Computed values

[SevenNet-l3i5 (machine-learned potential)] Ag2InLu [I4/mmm]: formation energy per atom = -0.3 eV atom⁻¹
[r2SCAN-L] GeSiTa2V2 [P4mm]: mean atomic volume = 15 Å³/atom
[r2SCAN meta-GGA] Ti3Zn4Zr [P4mm]: volumetric mass density = 6.346 g/cm3, mean NN distance = 2.723 Å, unit-cell parameter a = 4.122 Å, c-axis length = 7.644 Å, mean bond length between the Zn site and its 14 nearest neighbours = 2.936 Å
[HSE06 hybrid DFT] Ge3NbPt2 [Pm]: calculated Eg = 0.0 eV
[MACE-MPA-0 (machine-learned potential)] C2InNb4Si [P-6m2]: lowest optical-branch frequency at the BZ center (negative for an imaginary mode) = 75.23 1/cm
[OFR2] BaLaAgO4 [I4mm]: density of states within about 0.2 eV of the Fermi energy = 0.249 states/eV per atom
[HSE06 hybrid DFT] Cu2NiSn2 [P-6m2], under +3.6% shear between [1-100] and [0001]: density of states within about 0.2 eV of the Fermi energy = 0.198 states/eV per atom, strain energy Es = 3.830 meV per atom, shearing stress (τ) = 1.963 GPa
[SCAN+rVV10] Cd3MgS4 [P3m1]: mean atomic volume = 24 Å³/atom
[HSEsol] CrSi2 [Fddd]: mean atomic volume = 11 Å³/atom; vs experiment: CrSi2 (P6422): volume = 12.02 Å³/atom (diffraction)
[DFT-LDA] Ba3Ti2Se6 [I4/mmm] (remark: doubtful): magnetic moment = 0.0 Bohr magnetons per atom
[PBEsol+U+D4] CaCu2O4Si [I-42m] (remark: doubtful: it relaxed to a cell whose proportions differ from the given one's by over 8%): average electron effective mass = 0.37 m₀
[MACE-MPA-0 (machine-learned potential)] BeO4Zn3 [I-42m]: formation energy per atom = -1.9 eV atom⁻¹
[PET-OMat-S (machine-learned potential)] Sc2Cu2C [R-3m]: mean atomic volume = 16 Å³/atom
[r2SCAN+SOC] BiS12Sb5Sc2 [P1] (remark: doubtful: it includes the strain energy of another functional's geometry): formation energy per atom = -0.7 eV atom⁻¹
[DFT (PBEsol)] Ge3La2N2Ru4Si [Amm2]: mean atomic volume = 17 Å³/atom
[r2SCAN meta-GGA] NiO6SeSr [P312], 2 GPa: mean atomic volume = 12 Å³/atom
[HSE06 hybrid DFT] Au3Sn4 [C2/m]: lowest optical-branch frequency at the BZ center (negative for an imaginary mode) = 26.23 1/cm
[optB88-vdW] 4Hb-TaS2 [P63/mmc], +1% biaxial strain in the (0001) plane: mean atomic volume = 20 Å³/atom; vs experiment: unstrained TaS2 (Fmm2): volume = 35.06 Å³/atom (diffraction)
[r2SCAN meta-GGA] BeCuGaSe3 [Cm]: calculated Eg = 1.0 eV
[DFT (PBEsol)] Au5BiF8 [C2/m] (remark: doubtful): average electron effective mass = 0.57 m₀
[PET-MAD-S 1.6 (machine-learned potential)] Al4Ru5Ta [P4/mmm]: mean atomic volume = 14 Å³/atom
[HLE16] Cd3Hg2Se2Te3 [R3m]: calculated Eg^dir = 0.248 eV
[DFT (PBEsol)] Hg6S2SeTe3 [Cm]: G_VRH = 13.36 GPa, polycrystalline Young's modulus (Hill) = 36.59 GPa, Hill-averaged Poisson ratio = 0.369, longitudinal wave speed cL in a polycrystal = 2.858 km s⁻¹, polycrystalline shear wave velocity = 1.302 km s⁻¹, Debye temperature (elastic) = 140.1 K
[DD-r2SCANH] Ca2MgO4Sr [Cmmm]: calculated Eg = 6.5 eV